At the HSE06@PBE level, the (10-10) surface plane of 4H-SiC (8.0 Å film, hydrogen-capped) shows an electron affinity of 1.87 eV. According to DFT (LDA), a two-dimensional structure of ordered W<sub>0.5</sub>Mo<sub>0.5</sub>Te<sub>2</sub> [Pmn2<sub>1</sub>] (2 layers) has a density of states within about 0.2 eV of the Fermi level of 0.244 states/eV per atom. In experiments on GaSe (P63/mmc), the band gap is 2.3 eV (film, 3 layers, 77 K, scanning tunnelling spectroscopy). According to HSE06@PBE, a two-dimensional structure of beta-GaSe [P6<sub>3</sub>/mmc] (1 layer) has a calculated band gap of 2.89 eV. According to DFT-PBEsol, Zn substituting for Pt in PtPdSi2 [Pmn21] (25% Zn) has a lattice constant a of 3.560 Å, a lattice constant b of 5.520 Å, a lattice constant c of 6.007 Å, a mean distance from the doped site to its 10 nearest neighbours of 2.643 Å and a change in volume per atom of 0.243 %. At the DFT-PBE level, LiGeTaO<sub>5</sub> [Pnma] shows a hole mass (harmonic mean over directions) of 2.696 m_e. At the DFT (LDA) level, a Bi atom occupying a Si lattice site (site 4 of 4) in IrTi<sub>3</sub>Si<sub>4</sub> [Pm] (6.25% Bi) shows a density of states within about 0.4 eV of the Fermi level of 0.559 states/eV per atom. At the SCAN level, a Ti atom occupying an Al lattice site in ordered Ga<sub>0.5</sub>Al<sub>0.5</sub>As<sub>0.5</sub>Sb<sub>0.5</sub> [P3m1] (1 in 9) (remark: doubtful: it includes the strain energy of another functional's geometry) shows a substitution energy of 0.98 eV. At the PET-OMAD-S (machine-learned potential) level, As3P [R-3m] shows a volume of 19.7 Å³/atom. According to DFT-PBEsol, SnBaO<sub>2</sub> [P2<sub>1</sub>/c] (remark: without LO-TO splitting) has a top optical phonon of 581 cm-1. At the DFT-PBEsol level, the (010) surface plane of RuWO<sub>4</sub> [Cmmm] (6.8 Å film) shows a work function of 5.49 eV. At the DFT-PBEsol level, the (11-20) surface of Sc3AlN4 [R-3m] (7.8 Å film) shows a mean distance to the nearest neighbour of 2.067 Å, a distance between the film's outermost nuclei of 6.188 Å and a shortest distance between two atoms of 1.943 Å. According to EAM (force field), the (111) surface of L12 TaCo3 [Pm-3m] (8.4 Å film) has a surface energy of 2.06 J/m2.